Simulation summary

PBEsol run on IrSrO4 (C2/c) finished: DOS within ~0.4 eV of EF = 0.722 states/eV per atom
r2SCAN run on CdAs2 (I4_122), Pt dopant on an As site, 1-in-16 replacement finished: unit-cell parameter a = 8.044 Å, lattice parameter c = 4.703 Å, average of the 4 shortest interatomic distances from the doping site = 2.583 Å, ΔV_atom/V_atom = -0.295 %
HSE06 run on Sc5Sb4S (I4/mmm), (100) surface, 6.0 Å film finished: DOS within ~0.2 eV of EF = 0.442 states/eV per atom
r2SCAN run on TaN (P-62m), Cr dopant on a Ta site (6-fold site), dopant: Cr, 11.1% (remark: doubtful: the cells may differ in a second way, such as a distortion that only some of them made, so their differences needn't come from the stated change) finished: average of the 6 shortest interatomic distances from the doping site = 2.163 Å
r2SCAN run on AlRu4Sc2Mg (P4/mmm), neutral Mg vacancy, vs. pure elements, 32 atoms/cell finished: E_f = 3.37 eV
PBEsol+DMFT run on Th2Zn17-type Fe17Y2N3 finished: largest long-lived d-shell local moment in the paramagnetic state = 2.102 μ_B, max. d-shell μ_inst = 2.553 μ_B
BEEF-vdW run on La2Pt3GaSi4 (P-4m2), neutral Si vacancy (site 2 of 3), 30-atom cell, from the pure elements (remark: doubtful: it includes the strain energy of another functional's geometry) finished: E_f = 1.42 eV
rMS-RPBEl run on Cu2LiSi (Fm-3m), (110) facet, slab thickness = 6.0 Å (remark: doubtful: it includes the strain energy of another functional's geometry) finished: specific surface energy = 1.13 J m-2
r2SCAN+rVV10 run on SnTi4C2Se (P-6m2), (11-20) facet, slab thickness = 6.4 Å finished: work function φ = 3.85 eV
HSE06 run on PbCdOCl2 (P21/c) finished: minimum distance between any two atoms = 2.220 Å
r2SCAN run on Mg2ZrO4 (I41/amd), Se substituting for O, 1 in 16 finished: unit-cell parameter a = 6.198 Å, lattice parameter c = 8.743 Å, average of the 4 shortest interatomic distances from the doping site = 2.559 Å, ΔV_atom/V_atom = 4.354 %
HSE06 run on Pd2Co (C2/m) (remark: doubtful: it includes the strain energy of another functional's geometry) finished: formation energy = -0.27 eV/atom
AM05 run on ordered InP0.5As0.5 (Pca2_1), (110) facet, slab thickness = 10.3 Å finished: EA = 4.24 eV
r2SCAN+D3(BJ) run on bismuthinite (Bi2S3) finished: volume per atom = 25.0 Å³/atom; vs observed: volume 25.35 Å³/atom (diffraction)
r2SCAN+D4 run on AlZn4Cu4 (I4/mmm), (110) facet, slab thickness = 11.0 Å (remark: doubtful) finished: DOS within ~0.2 eV of EF = 0.256 states/eV per atom
r2SCAN+D3(BJ) run on Pt3SnS2Se6 (Pm), 2D sheet, 1-layer slab finished: cleavage energy = 0.36 J m-2
HSE06 run on SnSr2O4 (P4_2/ncm), Rh dopant on a Sr site, 1-in-8 replacement (remark: doubtful: the result may have an error that comes from the set-up or the analysis) finished: average of the 7 shortest interatomic distances from the doping site = 2.684 Å
HSE06 run on MoTi3C3 (Cmcm), (001) facet, slab thickness = 10.7 Å finished: DOS within ~0.2 eV of EF = 0.239 states/eV per atom
r2SCAN+SOC run on La4PtSeS2 (P2/m), Br substituting for S (site 1 of 2), 1 in 8 finished: DOS within ~0.4 eV of EF = 0.634 states/eV per atom
r2SCAN run on PdWNb6 (I4/mmm), Zr dopant on a Nb site (next to 12 Nb, 1 Pd and 1 W), 1-in-24 replacement finished: unit-cell parameter a = 4.612 Å, lattice parameter c = 13.14 Å, average of the 14 shortest interatomic distances from the doping site = 3.053 Å, ΔV_atom/V_atom = 0.686 %
r2SCAN+rVV10 run on Cu3Au-type Ni3Pt, W dopant on a Pt site, 1-in-8 replacement finished: substitution energy E_sub = 0.96 eV
r2SCAN run on Sn2Ag3NiPd2 (Pm), Li dopant on a Pd site (site 2 of 2), 1-in-8 replacement finished: substitution energy E_sub = -0.20 eV
PBEsol run on Fe6MgGe6 (P6/mmm) finished: total magnetic moment per atom = 0.55 Bohr magnetons per atom
PBEsol run on Ta2ZrSi2 (P4/mbm), (101) facet, slab thickness = 9.3 Å finished: specific surface energy = 2.79 J m-2
r2SCAN run on Ga2BN2As (Imm2) finished: me* = 0.19 m_0
optPBE-vdW run on LiNbO3-type ZnTiO3 (R3c) finished: Hill-averaged shear modulus GH = 67.71 GPa, VRH-averaged elastic modulus E = 179.0 GPa, single-crystal elastic constant C11 = 296.5 GPa, single-crystal elastic constant C12 = 149.0 GPa, single-crystal elastic constant C13 = 101.9 GPa, single-crystal elastic constant C33 = 232.9 GPa
DSH run on cubic Mg2Ge finished: calculated largest Eg near the Fermi energy = 0.511 eV, calculated gap between the highest occupied and lowest unoccupied levels = 0.511 eV; vs observed: band gap 0.54 eV (antifluorite, 298 K)
PBEsol run on MgCaSrPSb (Cmc2_1) finished: formation energy = -1.01 eV/atom
PET-OMat-S (machine-learned potential) run on Ni3Co4Ru (Pmm2) finished: volume per atom = 11.2 Å³/atom
HSE06 run on W3MoSe3Te5 (P3m1), Sb substituting for W (next to 6 Se), 1 in 9 finished: calculated gap between the highest occupied and lowest unoccupied levels = 0.000 eV
rev-vdW-DF2 run on Cu3Pd (P6_3/mmc), neutral Cu vacancy, cell size N_atoms = 24 (remark: doubtful) finished: DOS within ~0.4 eV of EF = 0.374 states/eV per atom
PET-OMat-S (machine-learned potential) run on half-Heusler CuMgSb finished: formation energy = -0.26 eV/atom